First-principles data

Mg2PtAl (space group P63/mmc) was studied in DFT (r2SCAN), where its a-axis length equals 4.349 angstrom, its c-axis lattice parameter equals 8.615 angstrom, its calculated density equals 6.371 g/cc, its mean nearest-neighbour distance equals 2.682 angstrom and its minimum distance between any two atoms equals 2.511 angstrom. Within DFT (r2SCAN), CuInO3 (space group #160) is found to have an a-axis length of 3.402 angstrom and a c-axis lattice parameter of 16.85 angstrom. Within DFT (r2SCAN), Zn on the Al site in In3Al2P5 (space group #12) (site fraction 1/6) is found to have an a-axis length of 12.47 angstrom, a length of lattice vector b of 3.764 angstrom, a c-axis lattice parameter of 9.251 angstrom, an average distance from the impurity site to the 6 nearest atoms of 2.645 angstrom and a relative change in volume per atom of 0.218 %. Within DFT (r2SCAN), CoAl7 (space group #10) is found to have an a-axis length of 4.678 angstrom, a length of lattice vector b of 2.812 angstrom and a c-axis lattice parameter of 9.049 angstrom. HfZrCS (space group #187) was studied in DFT (r2SCAN), where its a-axis length equals 3.402 angstrom and its c-axis lattice parameter equals 12.12 angstrom. Si on the Al site in Ni5Al2Ge (space group #12) (site fraction 1/8) was studied in DFT (r2SCAN), where its a-axis length equals 5.232 angstrom, its length of lattice vector b equals 5.233 angstrom, its c-axis lattice parameter equals 7.137 angstrom, its average distance from the impurity site to the 12 nearest atoms equals 2.489 angstrom and its relative change in volume per atom equals -0.584 %. Within DFT (PBEsol), Fe2Co3 (space group P3m1) (remark: doubtful) is found to have an a-axis length of 2.444 angstrom and a c-axis lattice parameter of 19.79 angstrom. Within DFT (r2SCAN), Zr8N3O2 (space group #12) is found to have an a-axis length of 10.49 angstrom, a length of lattice vector b of 6.534 angstrom, a c-axis lattice parameter of 5.626 angstrom, a calculated density of 6.923 g/cc, a mean nearest-neighbour distance of 2.265 angstrom and an angle β between the conventional lattice vectors a and c of 90.72 deg. Within hybrid DFT (HSE06), CaMnF6 (space group #12) is found to have an a-axis length of 9.715 angstrom, a length of lattice vector b of 5.732 angstrom, a c-axis lattice parameter of 5.615 angstrom, a calculated density of 2.717 g/cc, a mean nearest-neighbour distance of 1.856 angstrom and an angle β between the conventional lattice vectors a and c of 125.2 deg. Experiment gives CaMnF6 (LiSbF6 type, R-3) a density of 3.07 g/cm³ (powder, X-ray density). Within r²SCAN+rVV10, NbMoSeTe3 (space group #156) is found to have an a-axis length of 3.562 angstrom and a c-axis lattice parameter of 13.85 angstrom. MgScZr2 (space group #99) was studied in DFT (r2SCAN), where its a-axis length equals 3.219 angstrom, its c-axis lattice parameter equals 9.008 angstrom, its calculated density equals 4.477 g/cc, its mean nearest-neighbour distance equals 3.189 angstrom and its minimum distance between any two atoms equals 3.176 angstrom. cubic CdS (space group #216) was studied in DFT (r2SCAN), where its a-axis length equals 5.883 angstrom. Experimentally, it has a = 5.832 Å (X-ray diffraction). Sn on the Y site in delafossite YCuO2 (space group #166) (site fraction 1/7) was studied in DFT (r2SCAN), where its a-axis length equals 3.523 angstrom, its c-axis lattice parameter equals 17.11 angstrom, its average distance from the impurity site to the 6 nearest atoms equals 2.270 angstrom and its relative change in volume per atom equals -0.129 %. Within DFT (r2SCAN), an atomically thin sheet of Na2HfI6 is found to have an a-axis length of 7.689 angstrom and a thickness between the outermost atoms of 3.377 angstrom. Within DFT (PBEsol), Br on the Se site (site 1 of 6) in a sheet of WMo4S4Se6 (site fraction 1/12) is found to have an a-axis length of 3.222 angstrom, a length of lattice vector b of 27.78 angstrom, a thickness between the outermost atoms of 3.711 angstrom, an average distance from the impurity site to the 3 nearest atoms of 2.645 angstrom and a relative change in area per atom of 0.001 %. Cl on the O site (next to 2 Al and 1 As) in AlAsO4 (space group #65) (site fraction 1/32) was studied in DFT (r2SCAN), where its a-axis length equals 6.148 angstrom, its length of lattice vector b equals 6.317 angstrom, its c-axis lattice parameter equals 2.870 angstrom, its average distance from the impurity site to the 3 nearest atoms equals 2.159 angstrom and its relative change in volume per atom equals 3.769 %.